{"formula": "ferroelectric LiNbO₃", "case": "F_O defect, 1 in 24", "xc": "PBEsol", "calculated max. energy gap near E_F [eV]": 3.018, "calculated electronic gap between occupied and empty levels [eV]": 0.000, "experimental value": "undoped LiNbO3 (R3c): band gap = 4.09 eV (UV absorption edge)"}
{"formula": "monoclinic Al1 In2 N3", "sg": "Cm", "xc": "r²SCAN+D3(BJ)-ATM", "calculated max. energy gap near E_F [eV]": 0.941, "calculated electronic gap between occupied and empty levels [eV]": 0.941}
{"formula": "rhombohedral ordered Mg₀.₅Zn₀.₅O", "sg": "R-3m", "case": "neutral Mg_Zn defect, 28-atom cell", "xc": "LDA", "calculated max. energy gap near E_F [eV]": 3.050, "calculated electronic gap between occupied and empty levels [eV]": 3.050, "experimental value": "Mg0.5Zn0.5O (alloy, P63mc): band gap = 4.5 eV (film)"}
{"formula": "orthorhombic Hf1 O8 Ti1 Zr2", "sg": "Fmm2", "case": "Nb_Zr defect, 1 in 4", "xc": "optB88-vdW", "calculated max. energy gap near E_F [eV]": 3.029, "calculated electronic gap between occupied and empty levels [eV]": 0.000}
{"formula": "Si2GeN4", "sg": "Imma", "xc": "GFN1-xTB (tight binding)", "calculated max. energy gap near E_F [eV]": 1.290, "calculated electronic gap between occupied and empty levels [eV]": 1.290}
{"formula": "sillimanite (Al₂SiO₅)", "case": "Ge_Si defect, 1 in 4", "xc": "HSE06@PBE", "calculated max. energy gap near E_F [eV]": 6.637, "calculated electronic gap between occupied and empty levels [eV]": 6.637, "experimental value": "undoped Al2SiO5 (Pnma): band gap = 9.1 eV (single crystal, XPS valence edge plus core-level electron energy loss onset)"}
{"formula": "rhombohedral ordered AlP₀.₅As₀.₅", "sg": "R3m", "case": "neutral V_P defect, under -1% of biaxial strain in the (0001) plane ({111} on the underlying cubic axes), 28-atom cell", "xc": "PBE", "calculated max. energy gap near E_F [eV]": 0.843, "calculated electronic gap between occupied and empty levels [eV]": 0.000}
{"formula": "tetragonal La1 Nb2 O8 Sc1", "sg": "I-4", "case": "neutral Cuᵢ defect, 24-atom cell", "xc": "PBE", "calculated max. energy gap near E_F [eV]": 1.648, "calculated electronic gap between occupied and empty levels [eV]": 0.055}
{"formula": "cubic Ge3 N4", "sg": "I-43d", "case": "C_N defect, 1 in 16", "xc": "HSE06@PBE", "calculated max. energy gap near E_F [eV]": 2.176, "calculated electronic gap between occupied and empty levels [eV]": 2.176, "net spin magnetisation per cell [μ_B]": 1, "maximum local spin moment [μ_B]": 0.235}
{"formula": "orthorhombic C3 Si2 Sn1", "sg": "Imm2", "case": "B_C defect (4-fold site), 1 in 15", "xc": "PBE", "remark": "doubtful: the moment doesn't fit the electron count, so bands are partly filled on this k-mesh", "calculated max. energy gap near E_F [eV]": 0.380, "calculated electronic gap between occupied and empty levels [eV]": 0.000}
{"formula": "tetragonal Co2 S4 Zn1", "sg": "I4₁/amd", "case": "Se_S defect, 1 in 16", "xc": "HSE06", "calculated max. energy gap near E_F [eV]": 1.612, "calculated electronic gap between occupied and empty levels [eV]": 1.612}
{"formula": "monoclinic ordered GeS₀.₅Te₀.₅", "sg": "Cm", "case": "neutral V_Ge defect (site 1 of 2), 36-atom cell", "xc": "vdW-DF-cx", "calculated max. energy gap near E_F [eV]": 0.638, "calculated electronic gap between occupied and empty levels [eV]": 0.000}
{"formula": "monoclinic Ge1 O6 Si2", "sg": "C2", "case": "neutral V_O defect (site 1 of 3), 36-atom cell", "xc": "HSE06@PBE", "calculated max. energy gap near E_F [eV]": 6.117, "calculated electronic gap between occupied and empty levels [eV]": 6.117}
{"formula": "ScGe2SbTe5", "sg": "P3m1", "case": "Cl substituting for Te (next to 6 Ge), 5% Cl", "xc": "rev-vdW-DF2", "remark": "doubtful: the moment doesn't fit the electron count, so bands are partly filled on this k-mesh", "calculated max. energy gap near E_F [eV]": 0.303, "calculated electronic gap between occupied and empty levels [eV]": 0.000}
{"formula": "BaSrMgTeO6", "sg": "F-43m", "xc": "HSE06@PBE", "calculated max. energy gap near E_F [eV]": 4.033, "calculated electronic gap between occupied and empty levels [eV]": 4.033}
{"formula": "hexagonal ordered W₀.₅Mo₀.₅S₂", "sg": "P-6m2", "case": "Se_S defect (next to 3 W), 1 in 16", "xc": "HSE06", "calculated max. energy gap near E_F [eV]": 1.357, "calculated electronic gap between occupied and empty levels [eV]": 1.357, "experimental value": "undoped W0.5Mo0.5S2 (alloy, P63/mmc): band gap = 1.4 eV (photoluminescence at ambient conditions)"}
{"formula": "trigonal I1 Li1 O3", "sg": "P3", "case": "W_I defect, 1 in 6", "xc": "r²SCANh", "calculated max. energy gap near E_F [eV]": 4.001, "calculated electronic gap between occupied and empty levels [eV]": 0.000, "net spin magnetisation per cell [μ_B]": 1, "maximum local spin moment [μ_B]": 0.263, "experimental value": "undoped I1 Li1 O3 (P63): band gap = 4.0 eV (room-temperature experimental gap)"}
{"formula": "rhombohedral ordered InTe₀.₅Se₀.₅", "sg": "R3m", "case": "neutral V_Te defect, 28-atom cell", "xc": "r²SCAN+D3(BJ)", "calculated max. energy gap near E_F [eV]": 0.736, "calculated electronic gap between occupied and empty levels [eV]": 0.736}
{"formula": "rhombohedral Mg1 O1", "sg": "R-3m", "case": "P_O defect, under -2.4% of biaxial strain in the (111) plane, 1 in 16", "xc": "PBE", "calculated max. energy gap near E_F [eV]": 3.002, "calculated electronic gap between occupied and empty levels [eV]": 0.000, "experimental value": "undoped Mg1 O1 (Fm-3m): band gap = 8.0 eV (probably optical gap)"}
{"formula": "rhombohedral Mg1 O6 Si2 Zn1", "sg": "R3", "xc": "r2SCAN", "calculated max. energy gap near E_F [eV]": 5.476, "calculated electronic gap between occupied and empty levels [eV]": 5.476}
{"formula": "Hf3Se5S", "case": "sheet", "xc": "HSE06", "calculated max. energy gap near E_F [eV]": 1.493, "calculated electronic gap between occupied and empty levels [eV]": 1.493}
{"formula": "monoclinic Bi1 Sb1 Se1 Te2", "sg": "Cm", "case": "neutral V_Se defect (6-fold site), 30-atom cell", "xc": "r²SCAN+D3(BJ)", "calculated max. energy gap near E_F [eV]": 0.572, "calculated electronic gap between occupied and empty levels [eV]": 0.572}
{"formula": "tetragonal F2 H1 In1", "sg": "P4/mmm", "xc": "PBEsol", "calculated max. energy gap near E_F [eV]": 0.797, "calculated electronic gap between occupied and empty levels [eV]": 0.797}
{"formula": "zabuyelite (Li2CO3)", "sg": "C2/c", "xc": "HSE06@PBE", "calculated max. energy gap near E_F [eV]": 7.224, "calculated electronic gap between occupied and empty levels [eV]": 7.224, "experimental value": "optical gap = 7.5 eV (roughly, between 7.1 and 7.6 eV by the onset's assumed shape, at 295 K, by reflection electron energy loss spectroscopy)"}
{"formula": "monoclinic ZrO₂", "case": "neutral V_O defect (3-fold site), 24-atom cell", "xc": "HSE06@PBE", "calculated max. energy gap near E_F [eV]": 3.900, "calculated electronic gap between occupied and empty levels [eV]": 1.450, "experimental value": "undoped ZrO2 (P21/c): band gap = 5.5 eV"}
{"formula": "trigonal Al1 Cu2 Ga1 O4", "sg": "P-3m1", "case": "Si_Al defect, 1 in 4", "xc": "PBEsol", "calculated max. energy gap near E_F [eV]": 1.080, "calculated electronic gap between occupied and empty levels [eV]": 0.000, "experimental value": "undoped CuAl0.5Ga0.5O2 (alloy, R-3m): band gap = 2.84 eV (optical absorption)"}
{"formula": "InGaAl2N4", "sg": "Pm", "case": "Si substituting for Ga, 1 in 4", "xc": "mBJ", "calculated max. energy gap near E_F [eV]": 2.552, "calculated electronic gap between occupied and empty levels [eV]": 0.000}
{"formula": "CaMgH4", "sg": "P21/m", "xc": "r2SCAN", "calculated max. energy gap near E_F [eV]": 2.820, "calculated electronic gap between occupied and empty levels [eV]": 2.820}
{"formula": "monoclinic O3 Sn2 Zn1", "sg": "P2₁/m", "xc": "LDA", "calculated max. energy gap near E_F [eV]": 0.755, "calculated electronic gap between occupied and empty levels [eV]": 0.755}
{"formula": "α-Ga4GeO8", "sg": "C2/m", "case": "neutral O vacancy (next to 1 Ga and 2 Ge), 26-atom cell", "xc": "LDA", "calculated max. energy gap near E_F [eV]": 2.376, "calculated electronic gap between occupied and empty levels [eV]": 2.376}
{"formula": "SrCa3F8", "sg": "Pm-3m", "xc": "HSE06@PBE", "calculated max. energy gap near E_F [eV]": 9.264, "calculated electronic gap between occupied and empty levels [eV]": 9.264}
{"formula": "trigonal ordered Mg₀.₁₂₅Zn₀.₈₇₅O", "sg": "P3m1", "case": "Al_Zn defect (site 7 of 7), 1 in 21", "xc": "PBEsol", "calculated max. energy gap near E_F [eV]": 0.562, "calculated electronic gap between occupied and empty levels [eV]": 0.000}